First-principles data

- Ti2Ge5C7 in R3m, +1.2% biaxial strain in the (0001) plane: r2SCAN volume 12.5 Å³ per atom
- Na3In2GaO6 in P-31m, +2% uniaxial strain along [0001]: HSE06 calculated band gap 3.67 eV
- Y2O3 in Pbcn, at 5 GPa: PBEsol εs 18.3 [observed: Y2O3 (cubic, Ia-3) at ambient pressure: static permittivity 15]
- TiIrCoAl in F-43m, at 16 GPa: r²SCAN+rVV10 N(E) within ~0.2 eV of EF 0.258 states/eV per atom, avg. Fermi velocity vF 4.639 10⁵ m/s, electron spin polarization in an energy window around EF 99.99 %, maximum spin magnetic moment on a single atom 1.184 μ_B
- Sc2Te3 in P21/m: PBEsol ΔEf -1.22 eV per atom
- Ti3GaB in Cmcm: r2SCAN density 5.043 g cm⁻³, average nearest-neighbor distance ⟨dNN⟩ 2.290 Å, cell parameter a 3.248 Å, b 10.53 Å, c-axis lattice parameter 8.632 Å, average nearest-neighbor distance around B (CN = 6) 2.190 Å
- Ti4Cu3Hg in I4/mmm: PBEsol volume 14.7 Å³ per atom
- CaOCl in C2/m: PBEsol (remark: doubtful: two programs disagree under PBEsol) mh* (harmonic average over directions) 7.360 m0
- Ga3P2Sb in Cm, on the lattice of Ga3As2Sb: LDA calculated band gap 0.00 eV [observed: Ga3P2Sb (alloy, F-43m): band gap 1.65 eV (film)]
- ordered Zn0.8Cd0.2S0.4Te0.6 in Cm: r2SCAN ΔEf -0.68 eV per atom
- VNbCSn in P-3m1: PBEsol volume 14.4 Å³ per atom
- BaMg2Zn2 in I4/mmm: MS-B86bl N(E) within ~0.2 eV of EF 0.745 states/eV per atom
- ordered Zn0.5Hg0.5TiO3 in R3, +1.2% uniaxial strain along [0001]: PBEsol lowest zone-center optical phonon frequency (negative if imaginary) 83.03 cm⁻¹, average electronic part of the relative permittivity 6.530, orientationally averaged refractive index in the long-wavelength limit 2.555, optical birefringence (extraordinary minus ordinary) -0.169
- Hf2ZrAl in P4/mmm: r2SCAN ΔEf -0.27 eV per atom
- AgSbO2 in C2/c: r²SCAN+D4 volume 15.9 Å³ per atom
- ordered MgSn0.75Ge0.25As2 in P1: HSE06 (remark: doubtful: two programs disagree under PBEsol) ΔEf -0.38 eV per atom